DD-RSH-CAM gives ordered Mg₀.₅Cd₀.₅HfTiO₅ [Cm] an onset of strong absorption (10 per μm) of 6.539 eV, a reflectance at 589 nm of 9.526 %, a refractive index at 589 nm of 1.893, an extinction coefficient at 589 nm of 0.000, a refractive index at 193 nm of 2.533 and an extinction coefficient at 193 nm of 0.051. SevenNet-0 (machine-learned potential) predicts that Ag₂Si₂Tb [I4/mmm] has a volume of 18.8 Å³/atom. When Ag2Si2Tb (I4/mmm) is measured, the volume is 18.29 Å³/atom (diffraction). r²SCAN predicts that F substituting for O (site 2 of 3) in BiAlB2O6 [C2] (1 in 24) (remark: doubtful: it relaxed to a cell whose proportions differ from the given one's by over 8%) has a net spin moment of the cell of 1 μB and a largest spin moment on one atom of 0.162 μB. GGA-PBEsol predicts that the (100) surface of AgCuZn2 [I-4m2] (5.6 Å film) has a surface energy of 1.32 J/m2. MACE-MPA-0 (machine-learned potential) predicts that GeTi₃ [Cmcm] (remark: without LO-TO splitting) has a top optical phonon of 254 cm-1. GGA-PBEsol predicts that the V_Cl× defect in Ba₃ClInSe₄ [I4/mcm] (36 atoms per supercell) (remark: doubtful) has a net spin moment of the cell of 0.500 μB and a largest spin moment on one atom of 0.015 μB. BEEF-vdW gives a (110)-oriented surface of AlIrNiZr [F4̄3m] (4.4 Å thick layer) a density of states within about 0.2 eV of the Fermi level of 0.878 states/eV per atom. rev-vdW-DF2 gives the Cᵢ× defect in Al₉Co₂Y₃ [Immm] (28-atom supercell, referenced to the pure elements) (remark: doubtful: it includes the strain energy of another functional's geometry) a defect formation energy of 0.19 eV. SG4 gives the Ni_Ag defect in AgCuHf₂ [P4mm] (1 out of 8) a density of states within about 0.4 eV of the Fermi level of 0.539 states/eV per atom. HSE predicts that SrZnO₂ (strontium zinc oxide) [R3̄m] has a lattice constant a of 3.828 Å, a lattice constant c of 18.02 Å, a density of 4.032 g/cm³, a mean distance to the nearest neighbour of 1.950 Å and a mean distance from Zn to its 2 nearest neighbours of 1.754 Å. GGA-PBEsol predicts that Cu₂GeMgSe₄ [I4̄2m] has an energy of formation of -0.46 eV/atom. HSE predicts that a (110)-oriented surface of Al₃Fe₄Mn [P4/mmm] (7.9 Å thick layer) has a net moment of 1.72 μB/atom. GGA-PBEsol gives a (101̄1)-oriented surface of Pt₃Zn₂ [R3̄m] (4.8 Å thick layer) a surface energy of 1.88 J/m2. r²SCAN predicts that the (010) surface of Y2IrNi [Amm2] (11.6 Å film) has a surface energy of 1.47 J/m2. optB86b-vdW predicts that FeNi3B2 [Fmm2] (remark: doubtful: it includes the strain energy of another functional's geometry) has an energy of formation of -0.26 eV/atom. HSE gives a neutral Ni vacancy (16-fold site) in MgNi3 [P-4m2] (24-atom cell) a density of states within about 0.4 eV of the Fermi level of 0.613 states/eV per atom.